Formula; Space group; System; measured; Theory; Volume [Å³ per atom]
rhombohedral Li5F3Cl2; R-3m, No. 166; at 3 gigapascals; -; r2SCAN meta-GGA; 10.7
monoclinic W4SSe6Te; Cm, No. 8; biaxially strained by -1.5% in the (100) plane; -; GFN1-xTB (tight binding); 18.2
hexagonal Nb3Mn3YGe6; P6mm, No. 183; biaxially strained by -0.8% in the (0001) plane; -; MACE-MPA-0 (machine-learned potential); 17.1
high-temperature LaBO3; -; -2% axial strain in the [001] direction; unstrained LaBO3 (P21/m): volume 12.86 Å³/atom (diffraction); GGA-PBE; 13.0
orthorhombic BiTaK2O6; Amm2, No. 38; -; -; r2SCAN meta-GGA; 13.7
cubic SnSe2; Fd-3m, No. 227; -; SnSe2 (P-3m1): volume 25.73 Å³/atom (diffraction); DFT-LDA; 25.6
monoclinic W2ScCuO8; P2, No. 3; -; -; GGA-PBEsol; 11.3
rhombohedral NbKS3; R3m, No. 160; -; -; MS2; 23.7
trigonal GaIn3Se3S; P3m1, No. 156; biaxially strained by -1.5% in the (0001) plane; -; PBE+D3(BJ); 26.7
orthorhombic RbKFBr; Pmmm, No. 47; at 2 gigapascals; -; PET-OMAD-S (machine-learned potential); 24.4
Cu2O; Pn-3m; -; volume 12.97 Å³/atom (diffraction); DFT-LDA; 12.2
epsilon-FeSi; -; at 8 gigapascals; -; GGA-PBE; 10.7
orthorhombic BAlPSb; Pmm2, No. 25; -; -; PBE+D3; 19.1
orthorhombic Pb2GeSiO8; Pmmm, No. 47; -; -; PET-OMAD-S (machine-learned potential); 11.6
Pd; Fm-3m; -; volume 14.75 Å³/atom (diffraction); optB88-vdW; 15.2
triclinic V2SrP4O14; P-1, No. 2; +0.75% axial strain in the [010] direction; -; PET-OMat-S+D3(BJ) (machine-learned potential); 12.5